[HSE06] LiBO₂ (lithium metaborate) (P2₁): theoretical band gap = 6.99 eV [measured: LiBO2 (P21/c): optical gap = 7.56 eV (vacuum-UV transmission cutoff)]
[r²SCAN+rVV10] NaCuO₂ (sodium cuprate(III)) (Cmcm): theoretical least direct gap = 1.20 eV
[r2SCAN] HfOs₂B₂ (Fddd), no spin: density = 14.20 g/cm³, cohesive energy = 7.34 eV/atom, states at Fermi level = 0.33 per eV per atom
[r²SCAN+rVV10] K₂NaCoF₆ (Fm3̄m): theoretical band gap = 2.56 eV
[r²SCAN+rVV10] Li₂ZnI₄ (lithium zinc iodide) (Pnma): density = 4.49 g/cm³, energy above competing phases = 1 meV/atom, cohesive energy = 2.60 eV/atom
[r²SCAN+rVV10] Ba3(O2)F4 (C2/m): formation energy = -3.52 eV/atom
[PBE] Li₂TiSiO₅ (lithium titanium silicate) (P4/nmm): volume = 10.4 Å³/atom
[optB86b-vdW] Si2H3F5 (R3m): formation energy = -1.98 eV/atom